Simulation summary

Calculations on trigonal CaY$_{3}$ScSi$_{3}$ (P$\bar{3}$1m) with PBEsol yield a V/N of 23 A^3/atom.

Calculations on Pb2HfTiO6 (P4mm) with r²SCAN yield a conduction-band density of states effective mass of 3.73 m0, a smallest principal value of the conduction-band effective mass tensor of 0.80 m0, a CB to CB+1 separation ΔE at the CBM k-point of 1.04 eV, a hole DOS mass of 1.03 m0, an effective hole mass m$_{h}$* along the direction of smallest mass of 0.50 m0 and an effective hole mass m$_{h}$* along the direction of largest mass of 1.15 m0.

Calculations on La2Pd2GeAs (P-6m2) with PBEsol yield an electron-phonon resistivity at 300 K of 88 μΩ-cm.

With r2SCAN+rVV10, we obtain for orthorhombic LaLuSe$_{3}$ (Cmcm) a density of 6.94 g cm⁻³, a formation energy ΔE$_{cp}$ relative to the most competing phases of -10 meV atom⁻¹ and a cohesive energy of the solid of 5.63 eV/atom.

With PBE, we obtain for cubic PtCuBe$_{2}$ (Fm$\bar{3}$m) a density of 10.66 g cm⁻³, a formation energy ΔE$_{cp}$ relative to the most competing phases of -9 meV atom⁻¹, a cohesive energy of the solid of 4.59 eV/atom and a D(E$_{F}$) of 0.31 per eV per atom.

Calculations on rhombohedral LiMgF$_{3}$ (R3c) with r²SCAN yield a net spin moment of 0.0 μB per atom.

With the Bethe-Salpeter equation (on r2SCAN's bands, from HSE06's gap), we obtain for monoclinic Sn$_{2}$OF$_{2}$ (C2/m) (gap: HSE06) a first optically allowed excitonic transition energy (using the HSE06 bandgap) of 3.10 eV.

Calculations on rhombohedral hafnium disulfide (R$\bar{3}$m) with r²SCAN yield a V/N of 24 A^3/atom.

With r2SCAN+rVV10, we obtain for rhombohedral LaCdAsI$_{2}$ (R3m) a calculated E$_{g}$^dir of 1.22 eV.

With r²SCAN, we obtain for Mo2N (P63/mmc) a V/N of 12 A^3/atom. In experiments on Mo2N (I41/amd), the volume is 11.76 Å³/atom (diffraction).

With rev-vdW-DF2, we obtain for monoclinic MoBr$_{2}$F (C2/m) a maximum local magnetic moment of 0.99 μB, a net magnetization of 0.00 T and an energy gain of the FM state over the most stable alternative spin configuration of -148 meV per magnetic atom.

With HSE06, we obtain for orthorhombic hafnium tin telluride HfSnTe4 (Pmn2_1, No. 31) a calculated E$_{g}$^dir of 0.95 eV.

With r2SCAN with spin-orbit coupling, we obtain for BaInGeH (P3m1) a r²SCAN bandgap E$_{g}$ with SOC of 0.53 eV and a topologically nontrivial band gap (r2SCAN) of 0.00 eV.

Calculations on cubic strontium hexafluorosilicate (Fm$\bar{3}$m) with r²SCAN yield a density of 2.77 g cm⁻³, a formation energy ΔE$_{cp}$ relative to the most competing phases of 42 meV atom⁻¹ and a cohesive energy of the solid of 5.23 eV/atom.

With r²SCAN, we obtain for hexagonal RbLa$_{2}$F$_{7}$ (P6$_{3}$/mmc) a density of 4.43 g cm⁻³ and a cohesive energy of the solid of 5.62 eV/atom.

With r²SCAN, we obtain for orthorhombic YPaAl$_{2}$C$_{3}$ (Pmn2$_{1}$) a net spin moment of 0.0 μB per atom.

With DD-r2SCANH with spin-orbit coupling, we obtain for Na2PdH4 (I4/mmm) a calculated band gap of 4.7 eV.

With HSE06, we obtain for hexagonal CaPb$_{2}$F$_{6}$ (P$\bar{6}$2m) a calculated E$_{g}$^dir of 4.27 eV.

With r²SCAN, we obtain for tetragonal PtAuAl$_{4}$ (P4/mmm) a width of the transparency window above the lowest plasmon of 0.00 eV, a width of the photon-energy interval showing hyperbolic behaviour of 0.00 eV, a CIE 1976 a,b chroma of 55, a CIE L* of 92, a CIELAB a* of -12 and a b* value of 54.

With r²SCAN, we obtain for trigonal Ti$_{3}$Ru$_{2}$Ir (P$\bar{3}$m1) a density of 10.26 g cm⁻³, a cohesive energy of the solid of 6.50 eV/atom and a D(E$_{F}$) of 0.518 per eV per atom.

With GW (G0W0 from r2SCAN), we obtain for CdInAlTe4 (I-4) a calculated band gap of 2.5 eV.

With r²SCAN, we obtain for monoclinic KHg$_{2}$ScTe$_{4}$ (C2/m) (remark: without LO-TO splitting) a highest Γ-point phonon frequency of 214 cm⁻¹.

With r2SCAN+rVV10, we obtain for CsNbB2O6 (Pmn21) a V/N of 14 A^3/atom. In experiments on it, the volume is 14.58 Å³/atom (diffraction).

Calculations on monoclinic bismuth monochloride (C2/m) with r2SCAN+rVV10 yield an effective hole mass m$_{h}$* along the direction of largest mass of 1.04 m0, an energy separation to the next band at the valence band maximum of 0.27 eV, a closest approach in energy of the next band to the lowest conduction band in the vicinity of the CBM of 0.25 eV, a minimum energy spacing between the highest and second-highest valence bands near the band edge of 0.17 eV, a mean effective mass m* of the heavier charge carrier of 0.44 m0 and an electron–hole directional contrast of 9.9.